Simulation summary

Q: What does r²SCAN give for Ag4Au5Zn (space group P2/m)?
A: The volume per atom is 17.1 Å3/atom.

Task: estimate the r²SCAN result for Ba1 N2 Zr1 (space group No. 166) ((10-10) biaxial strain, ε = -0.8%).
Answer: volume per atom 15.7 Å3/atom

Task: estimate the PET-OMat-S (machine-learned potential) result for Mo1 Nb1 Si1 (space group No. 62).
Answer: volume per atom 15.7 Å3/atom

Task: estimate the r²SCAN result for Co1 Ir1 Pd1 Y4 (space group No. 10).
Answer: volume per atom 22.3 Å3/atom

Task: estimate the HSE06 result for orthorhombic perovskite barium metatitanate.
Answer: volume per atom 12.9 Å3/atom
Experiment gives it a volume of 12.87 Å³/atom (diffraction).

Q: What does WC give for alpha-trilithium nitride?
A: The volume per atom is 11.2 Å3/atom.
Experiment gives it a volume of 11.36 Å³/atom (diffraction).

Q: What does MACE-MPA-0+D3(BJ) (machine-learned potential) give for C4 Cl3 Co1 O4 Si1 (space group No. 146) (at a pressure of 1.5 GPa)?
A: The volume per atom is 17.2 Å3/atom.

Q: What does GGA-PBEsol give for In7 N1 P6 (space group No. 160)?
A: The volume per atom is 23.9 Å3/atom.

Task: estimate the SOGGA11 result for Ag1 Ni4 Sb1 Sn2 (space group No. 139).
Answer: volume per atom 18.5 Å3/atom

Task: estimate the HSE06 result for Ca2 O8 Pb3 (space group No. 12).
Answer: volume per atom 15.2 Å3/atom

Task: estimate the r²SCAN result for Ir1 V5 (space group No. 65) (at a pressure of 4 GPa).
Answer: volume per atom 13.1 Å3/atom

Task: estimate the GGA-PBEsol result for ferrous telluride (FeTe) (space group No. 194).
Answer: volume per atom 17.3 Å3/atom
Experimentally, it has a volume of 17.67 Å³/atom (diffraction).